Calculated properties

## CuAu-ordered AlGaN2 (P-4m2), +2% biaxial strain in the (001) plane
DFT-PBEsol results
remark: without LO-TO splitting
highest-frequency Γ mode without LO–TO splitting: 660 1/cm

## tetragonal Al2PSb (P-4m2), [110]–[001] shear strain: +2.4%
PET-OMAD-S (machine-learned potential) results
remark: without LO-TO splitting
highest-frequency Γ mode without LO–TO splitting: 386 1/cm

## monoclinic SiGe (Pm), uniaxial ε_[001] = -3%, ε⊥ = 0
GFN1-xTB (tight binding) results
remark: without LO-TO splitting
highest-frequency Γ mode without LO–TO splitting: 457 1/cm
measured: Si0.5Ge0.5 (diamond-type random alloy, Fd-3m): highest zone-centre phonon 490 cm⁻¹ (film, 300 K, Raman scattering)

## trigonal Mo3Zr3C2N4 (P-3m1)
DFT-PBEsol results
remark: without LO-TO splitting
highest-frequency Γ mode without LO–TO splitting: 612 1/cm

## orthorhombic InTaB4 (Pmmm)
MACE-MPA-0 (machine-learned potential) results
remark: without LO-TO splitting
highest-frequency Γ mode without LO–TO splitting: 780 1/cm

## tetragonal RuZrSr3O7 (I4mm)
SevenNet-0 (machine-learned potential) results
remark: without LO-TO splitting
highest-frequency Γ mode without LO–TO splitting: 635 1/cm

## orthorhombic Ni3Co3FeMn (Pmm2)
PET-OMat-S (machine-learned potential) results
remark: without LO-TO splitting
highest-frequency Γ mode without LO–TO splitting: 279 1/cm

## PbSe (Fm-3m), on the lattice of PbS
DFT-PBEsol results
remark: without LO-TO splitting
highest-frequency Γ mode without LO–TO splitting: 93 1/cm
measured: unstrained PbSe (Fm-3m): zone-centre TO phonon 44 cm⁻¹ (300 K)

## InAlAsSb (Pmm2), on the lattice of GaAlAsSb
PET-OMat-S (machine-learned potential) results
remark: without LO-TO splitting
highest-frequency Γ mode without LO–TO splitting: 348 1/cm

## InSc4N5 (R-3m)
DFT (r2SCAN) results
remark: without LO-TO splitting
highest-frequency Γ mode without LO–TO splitting: 660 1/cm

## Mg2SbBr (R-3m)
DFT-PBE results
remark: without LO-TO splitting
highest-frequency Γ mode without LO–TO splitting: 237 1/cm

## Nb2SSe3 (P3m1)
GFN1-xTB (tight binding) results
remark: without LO-TO splitting
highest-frequency Γ mode without LO–TO splitting: 319 1/cm